Simulation summary

According to DFT (PBE), LiGeTaO5 in #15 (+1.2% uniaxial strain parallel to [010]) has an electron effective mass of 1.03 m_e.

According to DFT (r2SCAN), BaSrZrTiO6 in #25 (biaxially strained by +3% in the (001) plane) (remark: doubtful) has an electron effective mass of 1.62 m_e.

At the rev-vdW-DF2 level, bismuth(III) selenide (Bi2Se3) in #62 shows an electron effective mass of 0.26 m_e. In experiments on Bi2Se3 (trigonal, R-3m), the electron mass is 0.15 m_e (density-of-states).

At the DFT (LDA) level, aluminum gallium nitride (AlGa2N3) in #63 shows an electron effective mass of 0.21 m_e.

At the revPBE level, wurtzite MgTe in P63mc (+1% biaxial strain in the (0001) plane) shows an electron effective mass of 0.18 m_e.

According to DFT (LDA), Zn2SnGeO6 in #146 has an electron effective mass of 0.22 m_e.

According to PBE+D3(BJ), ZrS2 in P63mc has an electron effective mass of 0.62 m_e.

At the DFT (PBE) level, ordered K0.5Li0.5S in #156 shows an electron effective mass of 0.51 m_e.

According to mBJ, calcium indium zirconium oxide (CaIn2ZrO6) in #155 (with the lattice vectors of PbIn2ZrO6) has an electron effective mass of 1.18 m_e.

At the DFT (PBEsol) level, defect chalcopyrite cadmium gallium selenide in #82 (biaxially strained by +1% in the (110) plane) shows an electron effective mass of 0.13 m_e. Measurements on unstrained CdGa2Se4 (I-4) find an electron mass of 0.14 m_e (single crystal, 13 K, analysis of measured exciton spectra).

According to DFT (PBE), TiGeSi2N4O2 in #1 (remark: doubtful) has an electron effective mass of 1.49 m_e.

According to optB88-vdW, magnesium chromate (MgCrO4) in #63 has an electron effective mass of 2.73 m_e.

At the GFN1-xTB (tight binding) level, ordered Ge0.125Si0.875 in #160 (biaxially strained by -0.75% in the (0001) plane) shows an electron effective mass of 0.33 m_e.

At the PBE+D3(BJ) level, Zr2Sn2S7Se in #156 (under an applied pressure of 0.5 GPa) shows an electron effective mass of 0.62 m_e.

According to DFT (r2SCAN), zinc metastannate (ZnSnO3) in #12 has an electron effective mass of 0.22 m_e.

According to DFT (PBE), strontium aluminum lead oxide (SrAl2PbO6) in #44 (remark: doubtful: the gap is so narrow that the bands may be inverted) has an electron effective mass of 0.25 m_e.

At the DFT (r2SCAN) level, LaYAl2O6 in I-42m (-3% uniaxial strain along [001]) shows an electron effective mass of 0.63 m_e.

According to DFT (LDA), GaScO3 in Cm (on the lattice of GaAlO3) has an electron effective mass of 0.44 m_e.

According to PBE+D3(BJ), AlAsS2Se2 in #81 (-1% uniaxial strain parallel to [110]) (remark: doubtful: the differences between the cells may be largely numerical noise or rounding) has an electron effective mass of 0.74 m_e.

At the DFT (LDA) level, lead zirconium titanium oxide (Pb3ZrTi2O9) in #25 (remark: doubtful) shows an electron effective mass of 1.01 m_e.

At the optB88-vdW level, NaNbO2S in #123 (remark: doubtful) shows an electron effective mass of 0.26 m_e.

According to DFT (r2SCAN), lutetium aluminum oxide (LuAl3O6) in #146 (under uniaxial strain of +1.6% in the [1-100] direction, other dimensions fixed) has an electron effective mass of 0.39 m_e.

According to DFT (r2SCAN), hafnium zirconium titanium oxide (HfZrTi2O8) in #21 (-3% uniaxial strain parallel to [010]) has an electron effective mass of 0.78 m_e.

At the PBE+D3 level, SnGe2SiO8 in #71 (+1.5% uniaxial strain parallel to [001]) shows an electron effective mass of 0.25 m_e.